* AuAg in P4/nmm: r2SCAN+D4 density of states within about 0.2 eV of the Fermi level 0.282 states/eV per atom, mean Fermi velocity 11.86 10⁵ m/s
* ZrAgAl2 in P4/mmm: LDA density of states within about 0.2 eV of the Fermi level 0.378 states/eV per atom, mean Fermi velocity 5.836 10⁵ m/s
* SrZn3O4 in Pm-3m: vdW-DF-C09 density of states within about 0.2 eV of the Fermi level 0.188 states/eV per atom, shear modulus (Hill average) 77.68 GPa, Young's modulus (Hill average) 197.2 GPa, elastic constant C11 259.4 GPa, elastic constant C12 84.20 GPa, elastic constant C44 71.69 GPa
* Ni2CuAl in Pmmm: AM05 density of states within about 0.2 eV of the Fermi level 0.353 states/eV per atom, mean Fermi velocity 5.364 10⁵ m/s
* HfGaAl in P-6m2: HSE06 density of states within about 0.2 eV of the Fermi level 0.331 states/eV per atom, mean Fermi velocity 7.667 10⁵ m/s
* CdHgSe2 in P4/mmm: HSE06 density of states within about 0.2 eV of the Fermi level 0.246 states/eV per atom, mean Fermi velocity 5.364 10⁵ m/s
* Ir7Sn in Fm-3m: SCAN density of states within about 0.2 eV of the Fermi level 0.645 states/eV per atom
* CoIn in Pm-3m: AM05 density of states within about 0.2 eV of the Fermi level 0.745 states/eV per atom, mean Fermi velocity 3.050 10⁵ m/s, spin polarisation near the Fermi level 28.74 %, largest spin moment on one atom 0.264 μB
* Fe2Pd3Cu in P4/mmm, on the lattice of Fe2Pd3Au: LDA density of states within about 0.2 eV of the Fermi level 0.751 states/eV per atom, spin polarisation near the Fermi level -54.58 %, largest spin moment on one atom 3.179 μB
* WZrS2Se2 in P3m1: rVV10 density of states within about 0.2 eV of the Fermi level 0.311 states/eV per atom
* ReTe2 in P-6m2: TASK density of states within about 0.2 eV of the Fermi level 0.581 states/eV per atom
* VAu in P4/nmm, on the lattice of TiAu: TM density of states within about 0.2 eV of the Fermi level 0.755 states/eV per atom, spin polarisation near the Fermi level 20.37 %, largest spin moment on one atom 0.765 μB
* Mo2Zn in P-3m1, on the lattice of Mo2Al: vdW-DF2 density of states within about 0.2 eV of the Fermi level 0.398 states/eV per atom, mean Fermi velocity 5.791 10⁵ m/s
* Al2Zr2Zn in I4/mmm: PBEsol density of states within about 0.2 eV of the Fermi level 0.806 states/eV per atom, Drude plasma energy (mean over directions) 4.534 eV, Drude plasma energy (in the basal plane) 4.866 eV, Drude plasma energy (along c) 3.785 eV, resistivity times mean free path, ρλ (mean over directions) 11.50 10⁻¹⁶ Ω m², resistivity times mean free path, ρλ (in the basal plane) 9.635 10⁻¹⁶ Ω m²
* HfPd2Al in P63/mmc: LAK density of states within about 0.2 eV of the Fermi level 0.486 states/eV per atom
* Sn2Si3C3 in Pm, +1% biaxial strain in the (100) plane: rSCAN density of states within about 0.2 eV of the Fermi level 0.174 states/eV per atom
* HfTiNb2Ge2 in I4mm: PBEsol density of states within about 0.2 eV of the Fermi level 0.501 states/eV per atom, shear modulus (Hill average) 54.16 GPa, Young's modulus (Hill average) 145.8 GPa, elastic constant C11 194.4 GPa, elastic constant C12 176.7 GPa, elastic constant C13 89.88 GPa
* VAg in P4/nmm, on the lattice of TiAg: HISS density of states within about 0.2 eV of the Fermi level 0.352 states/eV per atom, spin polarisation near the Fermi level 4.56 %, largest spin moment on one atom 1.365 μB
* ScZr2MgN in P4/mmm, +0.8% biaxial strain in the (001) plane: MGGAC density of states within about 0.2 eV of the Fermi level 0.440 states/eV per atom
* CdSe in Fm-3m: PBEsol density of states within about 0.2 eV of the Fermi level 0.318 states/eV per atom, mean Fermi velocity 4.262 10⁵ m/s, shear modulus (Hill average) 30.24 GPa, Young's modulus (Hill average) 79.53 GPa, elastic constant C11 124.4 GPa, elastic constant C12 45.30 GPa [measured: CdSe (P63mc): shear modulus 15.29 GPa (polycrystal, 295 K, from pulse-echo speeds of sound), Young's modulus 50 GPa]
* Ti4AuSiN2 in P-6m2: LDA density of states within about 0.2 eV of the Fermi level 0.423 states/eV per atom
* In4NP2Bi in P3m1: r2SCAN (remark: doubtful) density of states within about 0.2 eV of the Fermi level 0.155 states/eV per atom
* GeTe in Cmc21, on the lattice of SiTe: rVV10 density of states within about 0.2 eV of the Fermi level 0.232 states/eV per atom, mean Fermi velocity 4.337 10⁵ m/s
* Sn2PbSi in P3m1, at 3 GPa: PBEsol density of states within about 0.2 eV of the Fermi level 0.193 states/eV per atom
* Y2ZnSb4 in P-4m2: HSE06 density of states within about 0.2 eV of the Fermi level 0.252 states/eV per atom
* Ag2CdVTe4 in I-42m: optB86b-vdW+SOC density of states within about 0.2 eV of the Fermi level 0.421 states/eV per atom, largest spin moment on one atom 1.276 μB, largest orbital moment on one atom, in size 0.024 μB
* Ba2Zn2SnAs in P-6m2, on the lattice of Ba2Au2SnAs: PBEsol density of states within about 0.2 eV of the Fermi level 0.755 states/eV per atom, Drude plasma energy (mean over directions) 3.061 eV, Drude plasma energy (in the basal plane) 3.690 eV, Drude plasma energy (along c) 0.934 eV, resistivity times mean free path, ρλ (mean over directions) 20.35 10⁻¹⁶ Ω m², resistivity times mean free path, ρλ (in the basal plane) 14.38 10⁻¹⁶ Ω m²
* La2AuSi3 in P-6m2: WC density of states within about 0.2 eV of the Fermi level 0.583 states/eV per atom
* La4BiAsSb2 in P2/m: PBEsol density of states within about 0.2 eV of the Fermi level 0.140 states/eV per atom, shear modulus (Hill average) 32.29 GPa, Young's modulus (Hill average) 81.90 GPa, Poisson's ratio (Hill average) 0.268, longitudinal speed of sound in a polycrystal 3.851 km/s, transverse speed of sound in a polycrystal 2.167 km/s
* YB2 in I4/mmm, on the lattice of YC2: HSE03 density of states within about 0.2 eV of the Fermi level 0.405 states/eV per atom, mean Fermi velocity 6.670 10⁵ m/s
* NbZrTi2N4 in Pmm2, on the lattice of HfZrTi2N4: LDA density of states within about 0.2 eV of the Fermi level 0.458 states/eV per atom
* TiAs in P-6m2, -3% biaxial strain in the (0001) plane, other dimensions held: HSE06 density of states within about 0.2 eV of the Fermi level 0.207 states/eV per atom, spin polarisation near the Fermi level 11.09 %, largest spin moment on one atom 0.663 μB, energy relative to the unstrained cell 26.14 meV/atom, mean in-plane stress, positive in tension -8.675 GPa